Calculated properties

Crystal	Symmetry	Case	measured	Method	Remark	Result
Ba₃MgTa₂O₉	P-3m1, No. 164	(01-12) slab	-	r²SCAN	-	ionization energy 5.69 eV
Hf₃Ti₂Ge₃	P6₃/mcm, No. 193	-	-	r²SCAN	-	bulk modulus 144 GPa
B₁₆As₈P₇N	I-4, No. 82	(211) slab	-	r²SCAN	may be polar	surface energy 1.86 J/m2
La₃AuN	Pnma, No. 62	(120) slab	-	r²SCAN	-	surface energy 0.87 J/m2
SrCaLaBiO₆	Pc, No. 7	-	-	HSE	-	calculated band gap 3.93 eV
CdIn₄P₄Se	R3m, No. 160	-	-	G₀W₀@r2SCAN	-	calculated band gap by G0W0 1.30 eV
SbSiTe3	R-3	-	band gap 0.6 eV (powder, optical absorption edge)	an optimally tuned hybrid with spin-orbit coupling	-	calculated band gap 0.82 eV
Ba3B2N4	P212121	-	-	HSE	-	calculated least direct gap 3.74 eV